Calculations on sulvanite Cu3VS4 [P-43m, #215] (with r2SCAN cell and atomic positions) with G0W0@PBE yield a computed band gap of 2.1 eV. Experimentally, it has an optical gap of 1.3 eV (at an unstated temperature, by infrared absorption). With GW (G0W0@r2SCAN), we obtain for Rh2UO6 [P42/mnm, #136] a computed band gap of 1.4 eV. With GW (G0W0@r2SCAN), we obtain for Cu2SiO3 [Imm2, #44] a computed band gap of 2.4 eV. Calculations on Li3ScTi2S6 [P-1, #2] with DFT-HSE06 yield a computed band gap of 1.4 eV. With DFT-HSE06, we obtain for ZnCr5Se8 [F-43m, #216] a computed band gap of 0.2 eV. Calculations on La7ReCl12 [R-3, #148] with DFT-HSE06 yield a computed band gap of 0.6 eV. Calculations on CuIn3P2Te2 [P-4m2, #115] with GW (G0W0@r2SCAN) yield a computed band gap of 0.8 eV. Calculations on tetragonal perovskite BaTiO3 (with r2SCAN cell and atomic positions) with G0W0@r2SCAN, plus r2SCAN's shift by spin-orbit coupling yield a computed band gap of 3.3 eV. As measured, BaTiO3 (P4mm) has a band gap of 3.1 eV (powder, diffuse reflectance).